Computed values

- Sc4AsS3 (space group I4/mmm), (100) surface, 13.1 Å film: r²SCAN mean distance to the nearest neighbour 2.583 Å, distance between the film's outermost nuclei 11.14 Å, shortest distance between two atoms 2.502 Å
- B2 VRu (space group Pm-3m), Ir substituting for V, 1 in 16: r²SCAN substitution energy -0.11 eV
- InSbSTe2 (space group Pm), sheet, 2 layers: HSE06+D3 calculated smallest direct gap 0.780 eV
- ZrAu2Al (space group P63/mmc): MS-B86bl density of states within about 0.2 eV of the Fermi level 0.501 states/eV per atom
- tetragonal Al3Zn(110) surface (space group P4/mmm), 10.0 Å slab: WC (remark: doubtful) density of states within about 0.2 eV of the Fermi level 0.342 states/eV per atom
- trigonal Cu2TiF8 (space group P-3m1): mBEEF net moment 0.18 μB/atom
- Rb2LiIrH6 (space group P-3m1), (11-20) surface, 11.8 Å film: HSEsol+SOC electron affinity 1.46 eV
- Sr2YS3 (space group P-3m1), neutral S vacancy (next to 6 Sr), 24-atom cell, from the pure elements: GGA-PBEsol defect formation energy 4.70 eV
- TaCo3 (space group P63/mmc), (0001) surface, 6.2 Å film: GGA-PBEsol net moment 0.58 μB/atom
- rhombohedral Sc2MgO (space group R3m): MACE-MPA-0 (machine-learned potential) volume 17.3 Å³/atom
- CaTcF6 (space group Fm-3m), (110) surface, 8.8 Å film: mBEEF work function 5.48 eV
- monoclinic Ni4MoTiSi9 (space group Cm), neutral Ni vacancy (site 4 of 4), relative to the pure elements, supercell of 45 atoms: r²SCAN defect formation energy 2.46 eV
- tetragonal CaSr4S5(100) surface (space group I4/mmm), 6.3 Å slab: BLYP calculated band gap 1.23 eV
- PtSi2 (space group Pnnm), (110) surface, 12.3 Å film: r²SCAN surface energy 1.40 J/m2
- tetragonal Ru3NbGe2 (space group P4/mmm), neutral Ru vacancy (13-fold site), 24-atom supercell: GGA-PBEsol density of states within about 0.4 eV of the Fermi level 0.639 states/eV per atom
- tetragonal AuPd4Sc5 (space group P4/mmm), neutral Pd vacancy (site 1 of 2), 40-atom supercell: r²SCAN density of states within about 0.4 eV of the Fermi level 0.667 states/eV per atom
- monoclinic SnMgSi2O6(001) surface (space group C2/c), 5.1 Å slab: HSE surface energy 0.59 J/m2
- orthorhombic Ga3Pt4Sr2Si (space group C222): r²SCAN+SOC density of states within about 0.4 eV of the Fermi level 0.418 states/eV per atom
- tetragonal Cu2BeBr4 (space group I-42m), Te replacing Br, 1 out of 20: SevenNet-0+D3(BJ) (machine-learned potential) substitution energy 1.34 eV
- orthorhombic lanthanum monogermanide(100) surface (space group Cmcm), 4.5 Å slab: GGA-PBEsol calculated band gap 0.00 eV; vs lab value: bulk LaGe (Pnma): band gap 0 eV (a metal, no gap)
- monoclinic NbBaP2O8 (space group C2/m), S replacing O (site 2 of 3), 1 out of 24: r²SCAN+D3(BJ) substitution energy 2.81 eV
- BaCuBSe3 (space group C2/m): rev-vdW-DF2 (remark: doubtful) hole mass (harmonic mean over directions) 0.493 m_e
- monoclinic Sn5GeSe6(010) surface (space group C2/m), 18.7 Å slab: HSE (remark: doubtful: it includes the strain energy of another functional's geometry) surface energy 0.23 J/m2
- orthorhombic Sn4OF6 (space group P2_12_12_1): HSE volume 21.1 Å³/atom